Calculated properties

Janus SnSSe (space group P3m1) | LDA (remark: without LO-TO splitting) | highest Γ-point phonon frequency: 312 cm^-1
CoNiGeSi (space group Pmc21), -2.25% biaxial strain in the (100) plane | LDA | DOS within ~0.2 eV of EF: 0.302 states/eV per atom
tetragonal TiCo2Ag (space group P4/mmm) | MACE-MPA-0 (machine-learned potential) (remark: without LO-TO splitting) | highest Γ-point phonon frequency: 260 cm^-1
cubic YHg (space group Pm-3m), +1% equibiaxial strain in (001) | r2SCAN | DOS within ~0.2 eV of EF: 0.759 states/eV per atom | average electron speed at the Fermi level: 4.819 10⁵ m/s | E_strain: 1.596 meV atom⁻¹ | average in-plane stress (tensile positive): 0.936 GPa
orthorhombic caustic soda (space group Pbcm) | SevenNet-0 (machine-learned potential) | average volume per atom: 10 Å^3/atom [measured: NaOH (P21/m): volume 10.98 Å³/atom (diffraction)]
monoclinic SnGe3Si2N8 (space group Pm), +1.6% [010] uniaxial strain | PBEsol | CBM effective mass: 0.30 m_0
ilmenite-type magnesium metastannate (space group R-3) | PW91 | average volume per atom: 12 Å^3/atom
rhombohedral In2Al3P2As3 (space group R3m), at p = 2 GPa | r2SCAN | a: 4.039 angstrom | unit-cell edge length c: 49.66 angstrom | volumetric mass density: 4.241 g/cm3 | average nearest-neighbor distance: 2.442 angstrom
rhombohedral indium gallium zinc oxide (space group R3m), +2.4% equibiaxial strain in (0001) | HSE06 | calculated energy gap: 2.7 eV [measured: unstrained InGaZnO4 (R-3m): band gap 3.27 eV (powder, optical gap)]
L10 PtZn (space group P4/mmm) | SevenNet-l3i5 (machine-learned potential) | average volume per atom: 15 Å^3/atom [measured: volume 14.40 Å³/atom (diffraction)]
Cd5S3SeTe (space group Imm2), at 2 GPa | PET-MAD-S 1.6 (machine-learned potential) | average volume per atom: 27 Å^3/atom
Ta2AsP (space group Imm2), +3% uniaxial strain along [010] | MACE-MPA-0 (machine-learned potential) | E_strain: 12.12 meV atom⁻¹ | σ (uniaxial, tension positive): 7.918 GPa